PBE+SOC gives a sheet of TaWS2Se2 (-1.6% uniaxial strain in its plane, at right angles to a shortest lattice vector) (remark: doubtful) a work function of 5.5 eV.
rVV10 predicts that Ge2 Sb1 Sc1 Te5 (P3m1) has a theoretical band gap of 0.4 eV.
PET-MAD-S 1.6+D3(BJ) (machine-learned potential) predicts that In1 Lu2 N4 Sc1 (R3m) has a formation energy of -1.7 eV per atom.
DFT (PBEsol) gives Mo5 N6 W1 (C2/m) (+2% uniaxial strain along [010]) a volume of 10 Å³ per atom.
DFT-LDA predicts that InVP2Br2 (P-6m2) has a volume of 22 Å³ per atom.
RPBE predicts that vacancy-ordered double perovskite cesium hexachloroplumbate(IV) (+0.75% uniaxial strain along [111]) has an energy relative to the unstrained cell of 0.104 meV/atom and a uniaxial stress, positive in tension of 0.123 GPa.
r2SCAN meta-GGA predicts that C3 Ge3 Si4 Sn2 (Cm) (+2.4% biaxial strain in the (010) plane) has a lattice constant a of 19.56 Å, a lattice constant b of 3.524 Å, a lattice constant c of 6.165 Å, a density of 4.719 g/cm³, a mean distance to the nearest neighbour of 2.109 Å and a shortest distance from C to its first shell of neighbours of 1.925 Å.
DFT-LDA predicts that Si4 Ta3 Zr1 (Pmm2) (remark: doubtful: it relaxed to a cell whose proportions differ from the given one's by over 8%) has a theoretical band gap of 0.0 eV.
DFT-LDA gives iron monoantimonide (Cmcm) a density of states within about 0.4 eV of the Fermi level of 0.846 states/eV per atom and a largest spin moment on one atom of 1.739 μB.
SevenNet-l3i5 (machine-learned potential) gives Na2CrO2 (Immm) a lowest optical phonon at the zone centre (negative if imaginary) of 149.9 cm⁻¹.
r2SCAN0 predicts that Ge1 Se6 Sn2 (P-31m) (+1.2% biaxial strain in the (0001) plane) has a theoretical smallest direct gap of 2.274 eV.
When MnCr2O4 (Fd-3m) is measured, the band gap is 2.5 eV (single crystal, 10 K, optical conductivity onset from reflectivity). r2SCAN meta-GGA predicts that spinel manganese chromite has a theoretical band gap of 2.0 eV.
DFT (PBE) predicts that Fe2 Rh1 V1 (R-3m) has a magnetic moment of 0.4 μB per atom.
r2SCAN meta-GGA gives calcium fluoride (Pmc21) (remark: doubtful: it includes the strain energy of another functional's geometry) an energy relative to the fluorite structure of 202.2 meV/atom.
DFT (PBE) predicts that manganese dioxide (P42nm) (+3% biaxial strain in the (001) plane) has a magnetic moment of 0.0 μB per atom.
rev-vdW-DF2 gives WMo3Te8 (Pmm2) (-1% biaxial strain in the (010) plane) a theoretical smallest direct gap of 0.794 eV.
PBE+D3(BJ) predicts that B7 N8 Sc1 (Cmm2) has a density of 2.563 g/cm³, a mean distance to the nearest neighbour of 1.483 Å, a lattice constant a of 5.316 Å, a lattice constant b of 12.50 Å, a lattice constant c of 4.537 Å and a mean distance from the Sc site to its 3 nearest neighbours of 1.850 Å.
GFN1-xTB (tight binding) predicts that Cd1 Ga4 O8 Zn1 (F-43m) has a volume of 12 Å³ per atom.
PET-OMat-S (machine-learned potential) predicts that Ag2 Al1 Li1 (Fm-3m) has a bulk modulus of 71 GPa.
DFT (PBEsol) gives Nb3CP2 (R32) an elastic constant C33 of 406.4 GPa and an elastic constant C44 of 134.7 GPa.
MACE-MPA-0 (machine-learned potential) predicts that C3 Ge1 Si3 Sn1 (P3m1) (+0.5% uniaxial strain along [1-100]) (remark: doubtful: it relaxed to a cell whose proportions differ from the given one's by over 8%) has a volume of 14 Å³ per atom.
DFT (PBEsol) predicts that Bi3 O7 Ta1 (P-1) (remark: doubtful: it includes the strain energy of another functional's geometry) has a formation energy of -1.8 eV per atom.
SCAN predicts that Au3 Pd1 Sn1 (P3m1) (remark: doubtful: it includes the strain energy of another functional's geometry) has a formation energy of -0.1 eV per atom.
Measurements on Na2S (Fm-3m) find a volume of 23.39 Å³/atom (diffraction). DFT (PBEsol) gives Na2S (P63/mmc) a volume of 20 Å³ per atom.
DFT (PBEsol) gives Ga1 S2 Se1 Ti2 (C2) (+1.2% uniaxial strain along [010]) a volume of 16 Å³ per atom.
r2SCAN meta-GGA predicts that HfSi2C3 (P3m1) has an electron effective mass of 0.86 electron masses.
AM05 gives Co1 Ge2 Ni3 Si2 (Pm) (+6.75% shear strain between [001] and [010]) a density of states within about 0.2 eV of the Fermi level of 0.303 states/eV per atom.
GW (G0W0@PBE) predicts that moschelite (HgI) (I4/mmm) (at 3 GPa) has a theoretical smallest direct gap of 2.328 eV.
DFT (PBEsol) predicts that AuAg2Cu3 (Fmm2) has a density of 10.91 g/cm³, a mean distance to the nearest neighbour of 2.466 Å, a lattice constant a of 5.169 Å, a lattice constant b of 9.930 Å, a lattice constant c of 7.159 Å and a mean distance from the Cu site to its 15 nearest neighbours of 3.031 Å.
Measurements on FeP (oP8, Pnma) find a = 5.79 Å (on the paper's own axes). Measurements on unstrained FeP (MnP type, Pnma) find a density of 6.07 g/cm³ (298 K). DFT (PBEsol) predicts that MnP-type FeP (Pnma) (-1% biaxial strain in the (001) plane) (remark: not the ground state) has a lattice constant a of 5.045 Å, a lattice constant b of 2.977 Å, a lattice constant c of 5.740 Å, a density of 6.689 g/cm³, a mean distance to the nearest neighbour of 2.196 Å and a shortest distance from Fe to its first shell of neighbours of 2.196 Å.
DFT (PBE) predicts that Mn3Co3N8 (R-3m) (remark: doubtful) has a formation energy of 0.1 eV per atom.
PBE+U predicts that Ni3 O8 Sn1 Te1 (Fdd2) has a largest spin moment on one atom of 1.780 μB.